MACE-MPA-0 (machine-learned potential) predicts that Ga₂NP (P4̄m2) has a volume of 16.1 Å³ per atom. DFT (r2SCAN) predicts that VNbO₄ (Cmmm) (remark: doubtful: the cells may be in different spin or electronic states, so their differences needn't come from the stated change) has a lattice constant c of 3.081 Å and a shortest distance from V to its first shell of neighbours of 2.007 Å. DFT-PBEsol predicts that Ba2ZrTiO6 (Fm-3m) (started as Fm-3m) has a volume of 13.6 Å³ per atom. MACE-MPA-0 (machine-learned potential) gives HfTaNb₂C₄ (C2/m) (-1% isotropic strain within the (001) plane) an energy relative to the unstrained cell of 5.046 meV/atom and a mean in-plane stress, positive in tension of -7.073 GPa. PBE+D3(BJ) predicts that W₃MoSe₈ (Pmm2) has a hole mass (harmonic mean over directions) of 0.858 m_e. DFT-PBEsol predicts that a sheet of Zn2PBr (remark: doubtful) has an electron affinity of 4.05 eV. PET-OMAD-S (machine-learned potential) gives ZrSiC₂ (Pm) a lowest optical phonon at the zone centre (negative if imaginary) of 64.26 cm⁻¹. DFT-PBE predicts that delafossite AuAlO₂ (R3̄m) (at 3 gigapascals) has a lattice constant a of 2.853 Å, a lattice constant c of 18.83 Å, a density of 9.606 g/cm³, a mean distance to the nearest neighbour of 2.115 Å, a shortest distance from O to its first shell of neighbours of 1.913 Å and a longest distance from O to its first shell of neighbours of 1.913 Å. HSE06@PBE gives a two-dimensional structure of WMoSe₃Te (+1.5% uniaxial strain along the shortest lattice vector, other dimensions fixed) a theoretical band gap of 1.86 eV. DFT-PBE predicts that FeGaO3 (R32) (remark: not the ground state) has a net magnetic moment of 0.99 μB per atom. In the lab, FeGaO3 (orthorhombic Pc2_1n, Pna21) shows a saturation moment per atom of 0.09 μB (ceramic, 5 K, vibrating sample magnetometry). DFT (LDA) predicts that Zn₅STe₄ (R3m) has a formation energy of -0.33 eV per atom. DFT (r2SCAN) gives alpha-Ge a volume of 22.9 Å³ per atom. In the lab, Ge (Fd-3m) shows a volume of 22.64 Å³/atom (298 K, diffraction). SevenNet-0 (machine-learned potential) predicts that MgGeO₂ (Pnma) (remark: doubtful: it includes the strain energy of another functional's geometry) has a formation energy of -1.89 eV per atom. PW91 predicts that W₃Mo₅N₈ (C2/m) (remark: doubtful: it includes the strain energy of another functional's geometry) has a formation energy of -0.37 eV per atom. DFT (r2SCAN) gives NaAs₂ (Fd3̄m) a volume of 21.5 Å³ per atom. PET-OMAD-S (machine-learned potential) predicts that marcasite FeS2 (Pnnm) (+2% biaxial strain in the (001) plane) has a lowest optical phonon at the zone centre (negative if imaginary) of 200.0 cm⁻¹. DFT-PBE gives Hf₃ZrTa₂N₆ (C2) (+1.2% axial strain in the [001] direction) a density of states within about 0.4 eV of the Fermi level of 0.345 states/eV per atom, an energy relative to the unstrained cell of 1.844 meV/atom and a uniaxial stress, positive in tension of 4.169 GPa. DFT-PBE gives byströmite (MgSb₂O₆) (remark: doubtful) a static dielectric constant of 11.1. DFT (r2SCAN) predicts that YSc₂InN₄ (Pmm2) (+2% isotropic strain within the (001) plane) has a longest distance from In to its first shell of neighbours of 2.419 Å and a strain normal to the (001) plane of -0.983 %. LAK gives TiNbSi₄ (Amm2) (remark: doubtful: it includes the strain energy of another functional's geometry) a formation energy of -0.37 eV per atom. PET-OMAD-S (machine-learned potential) gives MgHg3S2Se2 (Cm) a bulk modulus of 52 GPa. revPBE predicts that Li8Se3O (Pm-3m) (on the lattice of Li8S3O) (remark: doubtful) has a hole mass (harmonic mean over directions) of 0.804 m_e. MACE-MPA-0 (machine-learned potential) gives GaAlAs₂ (R3m) (-2.4% isotropic strain within the (0001) plane) a volume of 22.7 Å³ per atom. DFT-PBE predicts that Pb₇S₆Se (R3m) has a volume of 35.9 Å³ per atom. PBE0@PBE predicts that Mg2H2GeO5 (Imm2) (on the lattice of Mg2H2SiO5) has a theoretical band gap of 6.55 eV. TPSS gives a two-dimensional structure of WMo₂S₆ (both in-plane lattice constants changed by +1.2%) a theoretical band gap of 1.34 eV. DFT-PBEsol gives Pb2ZrTiO6 (Pmm2) (+1% biaxial strain in the (010) plane) a lattice constant a of 4.052 Å, a lattice constant b of 7.886 Å, a lattice constant c of 4.307 Å, a density of 7.837 g/cm³, a mean distance to the nearest neighbour of 2.035 Å and a shortest distance from Zr to its first shell of neighbours of 1.969 Å. PET-OMat-S (machine-learned potential) predicts that antifluorite K2ReCl6 (Fm-3m) has a volume of 28.3 Å³ per atom. Experimentally, K2ReCl6 (Fm-3m) has a volume of 26.64 Å³/atom (diffraction). DFT-PBE predicts that Ga2AlN3 (P3m1) has a hole mass (harmonic mean over directions) of 0.585 m_e. DFT-PBE gives WZ AlAs (+2% isotropic strain within the (0001) plane) a lattice constant a of 4.125 Å, a lattice constant c of 6.590 Å, a density of 3.485 g/cm³, a mean distance to the nearest neighbour of 2.494 Å, a shortest distance from As to its first shell of neighbours of 2.494 Å and a longest distance from As to its first shell of neighbours of 2.512 Å. Experimentally, unstrained AlAs (zincblende, F-43m) has a density of 3.76 g/cm³ (calculated from lattice parameter). WC predicts that bcc Fe (Im-3m) has a density of states within about 0.2 eV of the Fermi level of 0.967 states/eV per atom, a mean Fermi velocity of 4.047 10⁵ m/s, a spin polarisation near the Fermi level of 46.34 % and a largest spin moment on one atom of 2.177 μB. Experimentally, it has an ordered moment of 2.18 μB (for Fe, spin moment, 3d plus 4s, neutron diffraction). DFT (LDA) predicts that HfTiRuN3 (P3m1) has a density of states within about 0.2 eV of the Fermi level of 0.399 states/eV per atom.